First-principles data

| Formula | Space group | Case | Functional | Remark | Result | experiment |
|---|---|---|---|---|---|---|
| TiPdSi | Pnma | - | r²SCAN | - | bulk modulus B0 178 GPa | - |
| ZnIr2Mn | Fm-3m | - | MS-PBEl | not the ground state | E_f -0.24 eV/atom | - |
| TaBiBa2O6 | R-3 | at 4 GPa | evGW0@PBEsol | - | calculated energy gap 3.60 eV | TaBiBa2O6 (R-3): band gap 3.2 eV (film, 40 nm, optical absorption) |
| Cu3AgCo | R3m | -3% biaxial strain in the (0001) plane | MACE-MPA-0 (machine-learned potential) | - | strain energy 22.69 meV per atom; half-trace of the in-plane stress tensor (compression negative) -9.965 GPa | - |
| ordered CdSn0.5Ge0.5PBi | C2 | - | PET-OMat-S (machine-learned potential) | - | bulk modulus B0 41 GPa | - |
| GaNiHf | P-62m | - | r²SCAN | - | lattice constant a 6.816 Å; lattice parameter c 3.375 Å; crystal density 11.26 g cm⁻³; mean NN distance 2.549 Å; shortest Ni–neighbor distance in the first coordination shell 2.450 Å; distance from Ni to its farthest first-shell neighbor 2.741 Å | - |
| InPt4Ce | F-43m | -2% biaxial strain in the (001) plane | r²SCAN | - | strain energy 11.22 meV per atom; half-trace of the in-plane stress tensor (compression negative) -5.000 GPa | - |
| Ni7Pt3Fe2 | C2/m | - | EAM (force field) | - | isotropic shear modulus μ (Hill approximation) 61.82 GPa; Hill-averaged Young's modulus 168.0 GPa; Poisson's ratio (Voigt–Reuss–Hill average) 0.359; aggregate compressional wave velocity VP 4.601 km s⁻¹; aggregate shear-wave velocity VS 2.156 km s⁻¹; θD from elastic constants 319.9 K | - |
| Co4Pd3Ru | Immm | - | r²SCAN | doubtful: the average over energy may be far from the value at the Fermi level itself, and can even change the other way | electronic DOS in a window of about ±0.2 eV centered on the Fermi energy 0.681 states/eV per atom | - |
| La4PTe2S | P2/m | - | GGA-PBEsol | - | E_f -1.80 eV/atom | - |
| NiRhV2 | P4/mmm | - | HSE | - | calculated energy gap 0.00 eV | - |
| Sc3InN4 | Pm-3m | -1% biaxial strain in the (001) plane | DFT-LDA | - | calculated direct band gap 0.585 eV | - |
| PtNiCa2O6 | P-3m1 | - | GGA-PBEsol | - | hole effective mass (harmonic mean over directions) 2.395 m₀ | - |
| AlLu4Mg3 | P4/mmm | +2.4% biaxial strain in the (001) plane, other dimensions held | PET-OMat-S (machine-learned potential) | - | strain energy 8.796 meV per atom; half-trace of the in-plane stress tensor (compression negative) 2.270 GPa | - |
| Nb10W | C2/m | - | r²SCAN | - | average volume per atom 17.8 Å^3/atom | - |
| Al4Ag3La2Ge | P-4m2 | - | DFT-LDA | - | electronic DOS in a window of about ±0.2 eV centered on the Fermi energy 0.425 states/eV per atom | - |
| Al3AgEu | I4mm | - | r²SCAN | - | aggregate shear-wave velocity VS 2.684 km s⁻¹; θD from elastic constants 322.6 K | - |
| PtCaBa | P4/nmm | - | r²SCAN | - | E_f -0.72 eV/atom | - |
| AgPtF6 | P-31c | - | SevenNet-l3i5 (machine-learned potential) | - | isotropic shear modulus μ (Hill approximation) 8.53 GPa; Hill-averaged Young's modulus 22.70 GPa; total energy with respect to the R-3 structure -0.22 meV per atom; Poisson's ratio (Voigt–Reuss–Hill average) 0.331; aggregate compressional wave velocity VP 2.415 km s⁻¹; aggregate shear-wave velocity VS 1.214 km s⁻¹ | - |
| LaMnNP | P4/nmm | spins alternating (110) planes | HSE | - | average volume per atom 15.9 Å^3/atom | - |
| Zn5MgS4Se2 | P3m1 | at 4 GPa | GGA-PBEsol | - | average volume per atom 19.7 Å^3/atom | - |
| dimagnesium titanate | Imma | at 16 GPa | r²SCAN | - | calculated energy gap 3.85 eV | - |
| NbCr2Te6 | P-31m | - | r²SCAN+rVV10 | not the ground state | magnetization M 0.61 μB per atom | - |
| chromium aluminium carbide MAX phase | P6_3/mmc | - | optB86b-vdW | - | electronic DOS in a window of about ±0.2 eV centered on the Fermi energy 0.826 states/eV per atom | - |
| GaNaGeSe4 | I-4 | on the lattice of AgGaGeSe4 | MACE-MPA-0 (machine-learned potential) | - | stiffness matrix element C44 18.64 GPa; Poisson's ratio (Voigt–Reuss–Hill average) 0.355; aggregate compressional wave velocity VP 3.338 km s⁻¹; aggregate shear-wave velocity VS 1.581 km s⁻¹; θD from elastic constants 178.2 K | - |
| Ti2Co3Al | P4/mmm | -2.25% biaxial strain in the (001) plane | HSE12s | doubtful | electronic DOS in a window of about ±0.2 eV centered on the Fermi energy 0.352 states/eV per atom; spin polarization near the Fermi level 32.83 %; largest local spin magnetic moment μ_spin 1.778 Bohr magnetons | - |
| Sn2AuCu5 | Amm2 | -2.25% biaxial strain in the (001) plane | SevenNet-l3i5 (machine-learned potential) | - | average volume per atom 15.5 Å^3/atom | - |
| C6H8P2O4 | P21/c | - | rVV10 | - | E_f -0.41 eV/atom | - |
| La2CCl2 | P-3m1 | - | MACE-MPA-0+D3(BJ) (machine-learned potential) | - | bulk modulus B0 33 GPa | - |
| C6H4S4 | P21/c | - | r²SCAN+D3(BJ) | - | E_f 0.12 eV/atom | - |
| SnBa5S6 | C2/m | +3% biaxial strain in the (100) plane | HSE | - | average volume per atom 32.5 Å^3/atom | - |
| MgPbS2 | P3m1 | at 8 GPa | HSE06@PBE | - | calculated energy gap 1.40 eV | - |